Ba₄SbICl₄ (space group Cm, no. 8), uniaxial strain ∥ [010]: +0.5%
functional: r2SCAN meta-GGA
lowest optical phonon at the zone centre (negative if imaginary): 38.56 cm⁻¹
mean electronic relative permittivity: 3.858
long-wavelength refractive index (mean over directions): 1.964

HfLuB4 (space group Pmmm), on the lattice of HfZrB4
functional: DFT-LDA
density of states within about 0.2 eV of the Fermi level: 0.186 states/eV per atom

MgSr₃N (space group Pm3̄m, no. 221)
functional: PET-MAD-S 1.6 (machine-learned potential)
lowest optical phonon at the zone centre (negative if imaginary): 91.63 cm⁻¹

PtMoTa₂ (space group Fm3̄m, no. 225)
functional: GGA-PBEsol
lowest optical phonon at the zone centre (negative if imaginary): 113.4 cm⁻¹

TlInS₂ (thallium indium disulfide) (space group R3m, no. 160)
functional: r2SCAN meta-GGA
lattice constant a: 3.857 Å
lattice constant c: 22.58 Å
density: 6.566 g/cm³
mean distance to the nearest neighbour: 2.779 Å

wurtzite indium(III) arsenide
functional: HISS
volume: 27.9 Å³ per atom
experimental value: InAs (F-43m): volume 27.79 Å³/atom (diffraction)

TaTi2Mo9 (space group Immm)
functional: EAM (force field)
transverse speed of sound in a polycrystal: 3.238 km/s
elastic Debye temperature: 426.8 K

OsOBr2 (space group Immm), on the lattice of OsOCl2
functional: HISS+SOC
calculated band gap: 0.00 eV